Ba3Ti2O7 (space group I4/mmm)
functional: r²SCAN+U
theoretical direct band gap: 2.55 eV

LiMgGeS3 (space group P-31m)
functional: HSE
theoretical direct band gap: 3.27 eV
theoretical band gap with SOC: 3.20 eV
experiment: LiMgGeS3 (phase not stated): band gap 3.18 eV

MgIn2SiP4 (space group Pc)
functional: HSE
theoretical direct band gap: 2.05 eV
theoretical band gap with SOC: 2.05 eV

Li8OS3 (space group I4/mmm)
functional: HSE
theoretical direct band gap: 4.25 eV

Li3AgZn2In2Al2S10 (space group P1)
functional: HSE
theoretical direct band gap: 2.81 eV
theoretical band gap with SOC: 2.81 eV

CsHfVO5 (space group Pna2_1)
functional: HSE
theoretical direct band gap: 4.40 eV
theoretical band gap with SOC: 4.40 eV

KTiIO6 (space group P312)
functional: HSE
theoretical direct band gap: 3.99 eV
theoretical band gap with SOC: 3.80 eV

indium nitride
functional: HSE
theoretical direct band gap: 0.71 eV
experiment: band gap 0.72 eV

ordered MgIn0.2Ga1.2Al0.6Te4 (space group C2)
functional: HSE
theoretical direct band gap: 2.00 eV
theoretical band gap with SOC: 1.73 eV

Cr4Sb2O9 (space group C2/c)
functional: r²SCAN+U
theoretical direct band gap: 2.19 eV

silver tellurite (space group P2_1/c)
functional: HSEsol
theoretical direct band gap: 3.30 eV
theoretical band gap with SOC: 3.11 eV
calculated density: 7.24 g/cm3
decomposition energy (negative if stable): 64 meV/atom

Na2CdSnSe4 (space group I-4)
functional: HSE
theoretical direct band gap: 2.26 eV

strontium zinc oxide (space group Pnma)
functional: HSE
theoretical direct band gap: 3.90 eV
experiment: SrZnO2 (Pnma): band gap 3.95 eV (nanostructure, optical absorption edge)

Au2SiO3 (space group P4_1)
functional: HSE
theoretical direct band gap: 2.90 eV
theoretical band gap with SOC: 2.80 eV
calculated density: 6.45 g/cm3

BiIrMo3O12 (space group P2_1/c)
functional: HSE
theoretical direct band gap: 2.91 eV

KRuO3 (space group Pm-3m)
functional: r²SCAN
theoretical direct band gap: 0.27 eV